Calculated properties

crystal  space group  method  remark  calculated electronic band gap [eV]  experiment
K2IrCl4F2  C2/m  DFT-HSE06  -  1.57  -
Ca2ScWO6  C2/m  DFT-HSE06  -  1.26  -
Cs2RhF6  I4/mmm  DFT-HSE06  -  2.29  -
triclinic PdIrSe6  P-1  DFT-HSE06  -  0.79  -
orthorhombic BiMg2O2(PO4)  Cmcm  GW (G0W0@r2SCAN)  -  6.10  -
orthorhombic BaHo2NiO5  Immm  DFT-HSE06  4f levels left out  3.65  -
TiCoNiIn  F-43m  DFT-r2SCAN  -  0.00  -
rhombohedral SrGeO3  R-3  DFT-HSE06  -  5.29  SrGeO3 (cubic perovskite, Pm-3m): band gap 2.7 eV
rhombohedral Lu2NiGeO6  R-3  DFT-HSE06  -  5.21  -
monoclinic AgPtF6  C2/m  DFT-HSE06  -  1.53  -
hexagonal CoV3S6  P6322  DFT-HSE06  -  0.49  -
C6H16Cl2P2Sn  P-1  r2SCAN+rVV10  -  3.65  -